cubic AlTi3N4 [Pm-3m, No. 221] | r2SCAN+rVV10 | volume: 9.2 Å³/atom
cubic ScZr3O [Pm-3m, No. 221] | r2SCAN+rVV10 | volume: 18.7 Å³/atom
tetragonal CaCu6Ge2 [I4/mmm, No. 139] | r2SCAN+rVV10 | volume: 14.5 Å³/atom
monoclinic AlCrW2O8 [P2/c, No. 13] | r2SCAN+U | volume: 10.3 Å³/atom
orthorhombic ZrCuZn5 [Pnma, No. 62] | r2SCAN | volume: 14.7 Å³/atom
monoclinic Sc6AsSe3 [P2_1/m, No. 11] | r2SCAN | volume: 21.5 Å³/atom
orthorhombic ZrV2C [Cmmm, No. 65] | r2SCAN+rVV10 | volume: 13.8 Å³/atom
Ba5Bi5O13 [C2] | r2SCAN+rVV10 | volume: 17.8 Å³/atom
Fe2C [Pnnm] | r2SCAN | volume: 9.5 Å³/atom
triclinic Ge3Se4 [P-1, No. 2] | r2SCAN+rVV10 | volume: 25.4 Å³/atom
Sr4BiZrV6O22 [P1] | r2SCAN | volume: 14.2 Å³/atom
HgMoO4 [C2/c] | r2SCAN | volume: 13.8 Å³/atom; vs experiment: volume = 13.58 Å³/atom (diffraction)
Al2S3 [R-3c] | r2SCAN | volume: 17.2 Å³/atom
tetragonal NiRu [P4/mmm, No. 123] | r2SCAN | volume: 12.1 Å³/atom
monoclinic Li4Ni3V2Sb3O16 [Cm, No. 8] | r2SCAN+U | volume: 10.8 Å³/atom
triclinic Bi7CuV8O32 [P1, No. 1], NSP calculation | r2SCAN | volume: 13.3 Å³/atom
orthorhombic yttrium indate | HSE06 | volume: 12.9 Å³/atom; vs experiment: YInO3 (P63cm): volume = 13.86 Å³/atom (diffraction)
YRhIn2 [Cmcm] | r2SCAN | volume: 21.6 Å³/atom
monoclinic Zn16Ti7SiO32 [C2, No. 5] | r2SCANh | volume: 10.6 Å³/atom
orthorhombic Ca2NbO4 [Pbca, No. 61], NSP calculation | r2SCAN+rVV10 | volume: 13.2 Å³/atom
rhombohedral Pt3Au2 [R-3m, No. 166] | r2SCAN | volume: 16.1 Å³/atom
CsHf2Br9 [P2/c] | r2SCAN+rVV10 | volume: 33.0 Å³/atom
R-niobia | HSE06 | volume: 13.9 Å³/atom; vs experiment: volume = 14.64 Å³/atom (diffraction)
D03 TaW3 | r2SCAN | volume: 16.3 Å³/atom
Sr2AgZn7 [P-4m2] | r2SCAN+rVV10 | volume: 20.1 Å³/atom
tetragonal Ca4Bi2O [I4/mmm, No. 139] | r2SCAN+rVV10 | volume: 26.1 Å³/atom
rhombohedral ordered HgTe0.8S0.2 [R3m, No. 160] | r2SCAN+rVV10 | volume: 32.8 Å³/atom
BaSn(AsO4)2 [C2/m] | r2SCAN | volume: 15.2 Å³/atom
hexagonal KZnP [P6_3/mmc, No. 194] | r2SCAN | volume: 24.1 Å³/atom; vs experiment: volume = 24.48 Å³/atom (diffraction)
cubic ZnTi15N16 [Im-3m, No. 229] | r2SCAN | volume: 9.5 Å³/atom
monoclinic K16YBi7Cl40 [Cm, No. 8] | HSEsol | volume: 26.9 Å³/atom
orthorhombic NbWS4 [Pmmn, No. 59] | r2SCAN+rVV10 | volume: 18.9 Å³/atom